Computed values

Zr3Ga5 (Cmcm) | DFT-r2SCAN | volume: 17.7 Å3/atom
Gd2Ni2Al (Immm) | DFT-r2SCAN | volume: 19.0 Å3/atom
PtGeS (Pca2_1), NM calculation | r2SCAN+rVV10 | volume: 16.9 Å3/atom
LiCaRu4As4 (P4mm) | DFT-r2SCAN | volume: 17.4 Å3/atom
Lu2CoGa8 (P4/mmm) | DFT-r2SCAN | volume: 16.9 Å3/atom
TlCu3O2 (R-3m) | r2SCAN+rVV10 | volume: 16.4 Å3/atom
gamma-Li3VO4 | DFT-r2SCAN | volume: 10.7 Å3/atom; vs lab value: Li3VO4 (Pmn21): volume 10.65 Å³/atom (diffraction)
CaPtF6 (R-3) | r2SCAN+rVV10 | volume: 13.9 Å3/atom; vs lab value: volume 14.64 Å³/atom (diffraction)
Ni3ZnC (Pm-3m) | DFT-PBEsol | volume: 10.3 Å3/atom
CsPaO3 (Pm-3m) | DFT-r2SCAN | volume: 17.4 Å3/atom
breithauptite (NiSb) | DFT-PBE | volume: 17.6 Å3/atom; vs lab value: volume 17.28 Å³/atom (diffraction)
UPoO (P4/nmm) | DFT-r2SCAN | volume: 24.7 Å3/atom